Benchmark for C7NClF4 (Pca21)

Volume
- calculated, r2SCAN+rVV10: 13.2 Å³/atom
- measured: 14.17 Å³/atom (180 K, diffraction)